alpha-tetrathiafulvalene (C6H4S4) (No. 14) by r2SCAN+rVV10 -> volume 13.5 Å³/atom; vs experimental value: volume 13.85 Å³/atom (98 K, diffraction)
TiGeO4 (No. 141) by DD-r2SCANH -> calculated smallest direct gap 4.723 eV
Ni3Ga (I4/mmm) by OFR2 -> energy of formation -0.28 eV/atom
ScZrTaO6 (No. 102), at 10 GPa by r²SCAN -> calculated smallest direct gap 3.992 eV
epsilon-TaN (No. 189), shear strain of +1.2% between the [1-100] and [11-20] directions by r²SCAN -> density of states within about 0.2 eV of the Fermi level 0.087 states/eV per atom, energy relative to the unstrained cell 0.871 meV/atom, shear stress 2.040 GPa
KAu2P (I-42d) by HSE (remark: doubtful) -> energy of formation -0.41 eV/atom
C5H10N2Te2 (No. 15) by rVV10 -> hole mass (harmonic mean over directions) 1.110 m_e
wurtzite-kesterite Cu2ZnSiS4 by GGA-PBEsol -> mean electron mass 0.20 m_e
SnPbSSe (P2/m) by r²SCAN -> density 6.712 g/cm³, mean distance to the nearest neighbour 2.984 Å, lattice constant a 7.351 Å, lattice constant b 4.242 Å, lattice constant c 7.353 Å, β of the conventional cell 109.5 °
VBr3 (No. 12), opposite spins on successive (001) layers by SOGGA11 -> net moment 0.00 μB/atom
TaRh3B (Pm-3m) by vdW-DF2 -> volume 14.8 Å³/atom
SeO2 (I41/amd) by HSE06+D3(BJ) -> calculated smallest direct gap 1.008 eV